First-principles data

Q: What does DFT (PBEsol) give for a neutral H interstitial in SnSiO4 in C2221 (24-atom cell, from the pure elements) (remark: doubtful: it includes the strain energy of another functional's geometry)?
A: The ΔE_f is 0.19 eV.

Q: What does DFT (PBE) give for MnFe3Ni4 in I4/mmm?
A: The lattice parameter along the a axis is 5.084 Å and the lattice parameter c is 7.109 Å.

Task: estimate the HSE03 result for a (11-20) slab of silver bifluoride in R-3m (3.7 Å thick film).
Answer: calculated energy gap 4.13 eV

Task: estimate the DFT (r2SCAN) result for a neutral Gd interstitial in GdSb in Fm-3m (32-atom cell) (remark: doubtful).
Answer: density of states within about 0.4 eV of the Fermi energy 0.263 states/eV per atom and DOS spin polarization near E_F 44.01 %

Task: estimate the DFT (PBE) result for a (001) slab of RuPtGeSi in P21 (9.9 Å thick film).
Answer: work function Φ 4.37 eV

Task: estimate the PBE+D3(BJ) result for Zn2GeP2Cl2 in C2.
Answer: average interlayer distance d 5.290 Å

Task: estimate the DFT (r2SCAN) result for a (100) slab of FeB-type titanium monosilicide in Pnma (13.1 Å thick film).
Answer: work function Φ 2.88 eV

Task: estimate the GW (G0W0 from PBEsol) result for ferroelectric LiTaO3 in R3c.
Answer: calculated energy gap 5.49 eV
Experiment gives LiTaO3 (R3c) a band gap of 4.71 eV (UV absorption edge).

Task: estimate the DFT (PBEsol) result for ScIn3Ga4N8 in P1.
Answer: directionally averaged hole effective mass (harmonic mean) 0.447 m_e and E_mix (ref. InGaN2 and ScGaN2, both Cm) 4.687 meV/atom

Task: estimate the DFT (PBEsol) result for a (11-20) slab of TiAl4 in R-3m (7.3 Å thick film) (remark: doubtful).
Answer: density of states within about 0.2 eV of the Fermi energy 0.597 states/eV per atom

Task: estimate the r2SCAN+rVV10 result for phosphorus on the oxygen site in rutile germanium dioxide (site fraction 1/16) (remark: doubtful: it includes the strain energy of another functional's geometry).
Answer: energy of substitution 7.54 eV

Task: estimate the DFT (PBE) result for the (10-11) surface of Ge2Sn in P-3m1 (7.0 Å film, hydrogen-capped).
Answer: slab thickness between the outermost non-H nuclei 4.684 Å and d_min (non-H atoms only) 2.485 Å